Pt$_5$Se$_2$ [C2/c]
functional: r2SCAN meta-GGA
ΔH$_f$: -0.04 eV per atom

NaLa$_3$Te$_4$ [I4/mmm]
functional: r2SCAN meta-GGA
ΔH$_f$: -1.75 eV per atom

HgPb$_2$Sb$_2$ [R-3m]
functional: r2SCAN+rVV10
ΔH$_f$: 0.07 eV per atom

CaCo2O4 [Pnma]
functional: r2SCAN+rVV10
ΔH$_f$: -1.98 eV per atom

CuIn3P2Te2 [P-4m2]
functional: r2SCAN+rVV10
ΔH$_f$: -0.33 eV per atom

Al2Si2O7 [P21/c]
functional: r2SCAN meta-GGA
ΔH$_f$: -3.12 eV per atom
expt.: Al2Si2O7 (phase not stated): formation enthalpy = -767.5 kcal/mol (298 K)

La$_4$CoSn [C2/m]
functional: r2SCAN meta-GGA
ΔH$_f$: -0.37 eV per atom

InSbSe$_4$ [P2/m]
functional: r2SCAN+rVV10
ΔH$_f$: -0.34 eV per atom

MnPd$_6$Zn$_5$ [Cmmm]
functional: r2SCAN meta-GGA
ΔH$_f$: -0.58 eV per atom

C14Cl2F8 [P21/c]
functional: r2SCAN+D4
ΔH$_f$: -0.57 eV per atom

tetradymite-type Sb$_2$Te$_2$Se [R-3m]
functional: rev-vdW-DF2
ΔH$_f$: -0.18 eV per atom

Ba$_3$Ge$_6$O$_9$N$_4$ [P3]
functional: r2SCAN meta-GGA
ΔH$_f$: -1.76 eV per atom

HfZrTaW$_3$ [R3m]
functional: r2SCAN meta-GGA
ΔH$_f$: -0.13 eV per atom

FeRh$_5$Ga$_4$ [P4/mmm]
functional: r2SCAN meta-GGA
ΔH$_f$: -0.64 eV per atom

PbHgS [Cmme]
functional: r2SCAN+rVV10
ΔH$_f$: -0.40 eV per atom

CuCrTeO$_6$ [Pnn2]
functional: r2SCAN+U
ΔH$_f$: -1.39 eV per atom

Hf$_5$Al$_2$C$_3$ [R-3m]
functional: GGA-PBEsol
ΔH$_f$: -0.79 eV per atom

YIr$_3$B$_2$ [P6/mmm]
functional: r2SCAN meta-GGA
ΔH$_f$: -0.76 eV per atom

LuAsO4 [I41/a]
functional: r2SCAN meta-GGA
ΔH$_f$: -2.57 eV per atom

La3Ni2Si2N3 [I4/mmm]
functional: r2SCAN+rVV10
ΔH$_f$: -1.31 eV per atom

ScNi [Pm-3m]
functional: GGA-PBEsol
ΔH$_f$: -0.50 eV per atom
expt.: formation enthalpy = -89.4 kJ/mol (powder, direct synthesis calorimetry)

Co$_2$HfAl [Fm-3m]
functional: r2SCAN meta-GGA
ΔH$_f$: -0.55 eV per atom

YHf2N3 [I4/mmm]
functional: r2SCAN meta-GGA
ΔH$_f$: -1.90 eV per atom

ScInS$_3$ [I4$_1$/amd]
functional: HSEsol
ΔH$_f$: -1.42 eV per atom

Mg2Pd [Fd-3m]
functional: r2SCAN+rVV10
ΔH$_f$: -0.51 eV per atom

GaSiO$_3$ [P2$_1$]
functional: GGA-PBEsol
ΔH$_f$: -2.28 eV per atom

La$_3$AgO [Cmcm]
functional: r2SCAN meta-GGA
ΔH$_f$: -1.30 eV per atom

TiFe$_7$ [Pmmm]
functional: r2SCAN meta-GGA
ΔH$_f$: -0.05 eV per atom

NaTa3O8 [Ibam]
functional: r2SCAN meta-GGA
ΔH$_f$: -3.02 eV per atom

PrMgGa$_3$ [Cmcm]
functional: r2SCAN meta-GGA
ΔH$_f$: -0.55 eV per atom

BiScO3 [C2/c]
functional: r2SCAN+rVV10
ΔH$_f$: -2.61 eV per atom

Si$_3$C [P-4m2]
functional: r2SCAN meta-GGA
ΔH$_f$: 0.26 eV per atom